DFT results

Compound  Symmetry  Case  Method  Result  expt.
ZnSnSb2  I-42d  +3% uniaxial strain along [100]  hybrid DFT (HSE06)  theoretical smallest valence-to-conduction band gap at the same k-point 0.360 eV; strain energy per atom 4.387 meV per atom; σ_uniaxial (tensile > 0) 1.549 GPa  unstrained ZnSnSb2 (I-42d): band gap 0.4 eV
BiScPb2O6  Fm-3m  -  WC  theoretical smallest valence-to-conduction band gap at the same k-point 2.101 eV  -
trirutile-type Bi2MgO6  -  ε_biax = -1% in the (001) plane  r2SCANh  theoretical smallest valence-to-conduction band gap at the same k-point 0.840 eV; median of the optical transition energies 6.367 eV  unstrained Bi2MgO6 (P42/mnm): optical gap 1.61 eV (diffuse reflectance)
Cs2GeBr4  I4/mmm  -  MS0  theoretical smallest valence-to-conduction band gap at the same k-point 1.438 eV  -
Pb2SiO4  Pnma  under 5 GPa pressure  DD-RSH-CAM  theoretical smallest valence-to-conduction band gap at the same k-point 4.937 eV  -
β-PbO  Pbcm  +2% uniaxial strain along [010]  optB88-vdW  theoretical smallest valence-to-conduction band gap at the same k-point 1.978 eV  unstrained PbO (P4/nmm): smallest direct gap 2.84 eV (300 K, optical absorption)
HgPb2S2I2  C2/m  -  SCAN+rVV10  theoretical smallest valence-to-conduction band gap at the same k-point 2.378 eV  -
fcc Ar  Fm-3m  -  DD-r2SCANH  theoretical smallest valence-to-conduction band gap at the same k-point 14.28 eV  band gap 14.15 eV